Formula & Space group & System & Theory & Calculated E$_{g}$ (direct) [eV] & observed \\
\hline
bismuth niobate & I4$_{1}$/a, No. 88 & (0 0 1) surface plane, film thickness 8.4 Å & r2SCAN meta-GGA & 3.450 & BiNbO4 (P-1): optical gap 3.36 eV (at an unstated temperature, by diffuse reflectance, on a polycrystal) \\